Calculated properties

According to r2SCAN, Tm4SnSe3 [I4/mmm] has a ΔHf of -1.7 eV per atom.
At the PBEsol level, Zr4Ta2C5 [C2/m] shows a ΔHf of -0.9 eV per atom.
According to r2SCAN, SnAg₂Te₂S [Cc] has a ΔHf of -0.2 eV per atom.
According to r2SCAN, Al₄Fe₃ [I4/mmm] has a ΔHf of -0.2 eV per atom.
At the r²SCAN+rVV10 level, Bi₂RhSr [P4/nmm] shows a ΔHf of -0.6 eV per atom.
According to r2SCAN, V₅Tl₃O₁₄ [P31m] has a ΔHf of -2.2 eV per atom.
Measurements on HfO2 (phase not stated) find a formation enthalpy of -271.1 kcal/mol (298 K). At the r2SCAN level, t-HfO₂ shows a ΔHf of -3.8 eV per atom.
At the r2SCAN level, La3IrSn [Pnma] shows a ΔHf of -0.9 eV per atom.
According to HSE06, Nd₂SiS₅ [P2₁/c] has a ΔHf of -1.8 eV per atom.
At the r²SCAN+U level, Ir₈SnNi₇La₁₆O₄₈ [P1̄] shows a ΔHf of -2.5 eV per atom.
At the PBEsol level, GaSc₁₆Ge₇Se₃₂ [P4̄3m] shows a ΔHf of -1.2 eV per atom.
At the r²SCAN+rVV10 level, Bi7RuSb24S48 [Cm] shows a ΔHf of -0.3 eV per atom.
According to r2SCAN, Ruddlesden-Popper HfSr₂O₄ [I4/mmm] has a ΔHf of -3.4 eV per atom.
At the r²SCAN+U level, V₇Ga₈MgO₂₄ [P3̄m1] shows a ΔHf of -2.3 eV per atom.
According to r2SCAN, W₃V₃B₈ [Pmm2] has a ΔHf of -0.6 eV per atom.
In the lab, GaMnNi2 (Fm-3m) shows a formation enthalpy of -119 kJ/mol, or -0.309 eV per atom (give or take 0.04, by high-temperature direct reaction calorimetry). According to r2SCAN, GaMnNi₂ [P4/mmm] has a ΔHf of -0.4 eV per atom.